Simulation summary

Within MACE-MPA-0 (machine-learned potential), orthorhombic BaF₂ [Pnma, no. 62] is found to have a volume of 18.8 Å³/atom. In experiments on BaF2 (Fm-3m), the volume is 19.86 Å³/atom (diffraction).
Within MACE-MPA-0+D3(BJ) (machine-learned potential), monoclinic S₅Te₃W₄ [Cm, no. 8] (-3.6% (100) biaxial strain) is found to have a volume of 19.2 Å³/atom.
Within MACE-MPA-0 (machine-learned potential), cubic PdPt₃ [Pm-3m, no. 221] is found to have a volume of 15.5 Å³/atom.
Within PET-MAD-S 1.6 (machine-learned potential), B8N7P [Pm] (-1.6% uniaxial strain along [010]) is found to have a volume of 6.5 Å³/atom.
Mn2AsCl [P3m1] was studied in MACE-MPA-0 (machine-learned potential) (remark: not the ground state), where its volume equals 24.6 Å³/atom.
In2GaAlSb4 [Pmm2] (+2% biaxial strain in the (001) plane) was studied in PBEsol+D3, where its volume equals 32.1 Å³/atom.
Within DFT-PBE, Ga2O3 [R3m] is found to have a volume of 10.7 Å³/atom. Experimentally, Ga2O3 (C2/m) has a volume of 10.44 Å³/atom (273 K, diffraction).
CdPbPSb [R3m] was studied in PET-OMAD-S (machine-learned potential), where its volume equals 31.4 Å³/atom.